{"compound": "Ca4Sb2N", "space_group": "I4/mmm, tetragonal", "method": "TM", "calculated band gap E_g [eV]": 0.00}
{"compound": "Ba2AuCu", "space_group": "Amm2, orthorhombic", "system": "(010)-oriented surface, film thickness 11.3 Å", "method": "HSE03", "calculated band gap E_g [eV]": 0.00}
{"compound": "Sn3O4", "space_group": "P21/c", "system": "sheet, 2 layers", "method": "HSE06+D3", "calculated band gap E_g [eV]": 2.74, "experimental value": "Sn3O4 (P21/c): band gap = 2.61 eV (nanostructure, diffuse reflectance)"}
{"compound": "BaPd4B", "space_group": "Pnma", "method": "HSE06", "calculated band gap E_g [eV]": 0.00}